DFT results

Within r²SCAN, cubic GdB6 (#221) is found to have a largest spin moment within a sphere of 6.97 μB. When it is measured, the ordered moment is 6.9 μB (for Gd, by neutron diffraction).
Within r2SCAN+U, cubic perovskite CsVF3 is found to have a largest spin moment within a sphere of 2.32 μB.
Within r2SCAN+rVV10, orthorhombic Cs2FeCrS4 (#70) is found to have a largest spin moment within a sphere of 3.21 μB.
monoclinic CrTi5N6 (#12) was studied in r²SCAN, where its largest spin moment within a sphere equals 2.17 μB.
Within r²SCAN, tetragonal MnAuAl2 (#123) is found to have a largest spin moment within a sphere of 3.09 μB.
Within r²SCAN, VMoAs2 (Pmc21) is found to have a largest spin moment within a sphere of 1.31 μB and a best other order less best altermagnet of -44 meV per magnetic atom.
AgCrSe2 (R-3m) was studied in r²SCAN, where its largest spin moment within a sphere equals 2.90 μB. Experimentally, AgCrSe2 (R3m) has an ordered moment of 2.7 μB (for Cr, neutron diffraction).
Within r²SCAN, orthorhombic Cr6CoRh5 (#71) is found to have a largest spin moment within a sphere of 2.86 μB.
Within r²SCAN, orthorhombic ZrCoNi (#74) is found to have a largest spin moment within a sphere of 1.41 μB.
tetragonal Cs2CuHgCl6 (#139) was studied in r2SCAN+U+rVV10, where its largest spin moment within a sphere equals 0.54 μB.
tetragonal TaVPd14 (#123) was studied in r²SCAN, where its largest spin moment within a sphere equals 1.41 μB.
Within r²SCAN, trigonal CaLaCo (#164) is found to have a largest spin moment within a sphere of 1.65 μB.
monoclinic La3FeC4 (#12) was studied in r²SCAN, where its largest spin moment within a sphere equals 1.17 μB.
tetragonal Sr2CuGe2O7 (#113) was studied in r²SCAN, where its largest spin moment within a sphere equals 0.69 μB, its mean spin splitting in the top 1 eV of filled states equals 0.003 eV and its mean spin splitting in the bottom 1 eV of empty states equals 0.00 eV.
ZrTi2Sn (Cmcm) was studied in r²SCAN, where its largest spin moment within a sphere equals 0.41 μB.
orthorhombic CaMg14VO16 (#47) was studied in r2SCAN+U, where its largest spin moment within a sphere equals 2.15 μB.
orthorhombic Mn2Pd5As (#55) was studied in r²SCAN, where its largest spin moment within a sphere equals 4.25 μB and its best other order less best altermagnet equals -12 meV per magnetic atom.
KMnAsCl6 (P312) was studied in r2SCAN+U+rVV10, where its largest spin moment within a sphere equals 4.49 μB.
Within r²SCAN, orthorhombic V2PdN (#59) is found to have a largest spin moment within a sphere of 0.82 μB.
Within r²SCAN, YAg7F12 (P-1) is found to have a largest spin moment within a sphere of 0.50 μB.
monoclinic Ba3Mn2TaO9 (#12) was studied in r2SCAN+U, where its largest spin moment within a sphere equals 3.09 μB.
tetragonal Fe2Ru4GaAl (#123) was studied in r²SCAN, where its largest spin moment within a sphere equals 3.15 μB.
monoclinic Pu4PI5 (#12) was studied in r2SCAN+U, where its largest spin moment within a sphere equals 5.35 μB.
monoclinic Ti2Mn4Ga3 (#12) was studied in r²SCAN, where its largest spin moment within a sphere equals 3.50 μB.
triclinic MgMn2(PO4)2 (#2) was studied in r2SCAN+U, where its largest spin moment within a sphere equals 4.21 μB.
Mg2CrIr5B2 (P4/mbm) was studied in r²SCAN, where its largest spin moment within a sphere equals 2.47 μB and its best other order less best altermagnet equals -75 meV per magnetic atom.
monoclinic Tl3LaPu2Se6 (#12) was studied in r2SCAN+rVV10, where its largest spin moment within a sphere equals 4.83 μB.
hexagonal EuHg2 (#191) was studied in r²SCAN, where its largest spin moment within a sphere equals 6.91 μB.
Within r2SCAN+U+rVV10, rhombohedral NiBr2 (#166) is found to have a largest spin moment within a sphere of 1.62 μB. Measurements on it find an ordered moment of 2 μB (for Ni).
Within r2SCAN+U, GaV2O6 (P42nm) is found to have a largest spin moment within a sphere of 0.79 μB and a best other order less best altermagnet of -0.7 meV per magnetic atom.
Within r²SCAN, tetragonal Cr2CoPd9 (#123) is found to have a largest spin moment within a sphere of 3.40 μB.
La2YBi2 (P4/mbm) was studied in r2SCAN+rVV10, where its largest spin moment within a sphere equals 0.21 μB.